We ran r2SCAN on tetragonal SrZrNbIr2 (I-4m2) and found that its absorption cross section per unit volume of a small sphere in water from 400 to 700 nm is 14 μm²/μm³ and its absorption cross section per unit volume of a small sphere in water from 700 to 1350 nm is 7.6 μm²/μm³.

We ran r2SCAN+rVV10 on orthorhombic Na8Sb2Po (Immm) and found that its density of states effective mass for electrons is 0.12 m₀, its conduction-band effective DOS at 300 K is 9.8e+17 cm^-3, its splitting between the lowest and second-lowest conduction bands is 1.51 eV, its m_h* is 0.69 m₀, its hole density-of-states effective mass is 1.4 m₀ and its valence-band effective DOS at 300 K is 4e+19 cm^-3.

When tetragonal CaScAg2 (P4/mmm) is calculated with r2SCAN, the perceptual lightness L* is 77, the a* value is -1, the CIE 1976 b* coordinate is 9 and the chroma in the CIE L*a*b* colour space is 9.

When SrAg3In2 (P63/mmc) is calculated with r2SCAN, the modulus of the indium nuclear quadrupole coupling e²Qq/h is 142 MHz and the highest zero-field quadrupole resonance frequency of the In nuclei is 23.7 MHz.

We ran r2SCAN on orthorhombic NpSiH (Cmcm) and found that its absorption cross section per unit volume of a small sphere in water from 400 to 700 nm is 13 μm²/μm³ and its absorption cross section per unit volume of a small sphere in water from 700 to 1350 nm is 5.8 μm²/μm³.

We ran r2SCAN on tetragonal Ca2AuGa7 (P4mm) and found that its V/N is 19.7 Å³ per atom.

We ran r2SCAN+rVV10 on Ac4N2Se2S (C2/m) and found that its density of states effective mass for electrons is 1.6 m₀, its conduction-band effective DOS at 300 K is 5e+19 cm^-3, its splitting between the lowest and second-lowest conduction bands is 1.21 eV, its m_h* is 0.86 m₀, its hole density-of-states effective mass is 1.1 m₀ and its valence-band effective DOS at 300 K is 2.7e+19 cm^-3.

When tetragonal K3Sr2Cl7 (I4/mmm) is calculated with r2SCAN+rVV10, the energy separation between the two highest valence bands is 0.00 eV.

We ran r2SCAN+rVV10 on monoclinic C10H10Br2O2 (Cc) and found that its E_hull is 245 meV atom⁻¹, its energy of cohesion is 4.70 eV atom⁻¹ and its density is 2.07 g/cm³.

When WRh5Pt2 (I4/mmm) is calculated with r2SCAN, the mean W Bader volume is 12.6 Å³, the mean Rh Bader volume is 13.9 Å³ and the mean Pt Bader volume is 16.2 Å³.

We ran r2SCAN+U+rVV10 shifted to the HSE06 gap on MnWO4 (C2/c) and found that its refractive index n (λ → ∞) is 2.22, its electronic contribution to the dielectric constant is 4.92, its refractive index n (λ = 589 nm) is 2.30, its Δn (long-wavelength limit) is 0.229, its birefringence Δn at 589 nm is 0.268 and its Abbe no. is 20. Measurements on MnWO4 (huebnerite, P2/c) find a refractive index of 2.22 (at 589 nm). Measurements on MnWO4 (hübnerite, P2/c) find a size of the birefringence of 0.13 (single crystal, at 589 nm). Measurements on MnWO4 (monoclinic wolframite-type, P2/c) find an electronic permittivity of 6.25 (single crystal, along c, 10 K, polarized infrared reflectivity).

When tetragonal La2InGa2 (P4/mbm) is calculated with r2SCAN, the average imaginary part of the interband relative permittivity (800–2500 nm) is 36.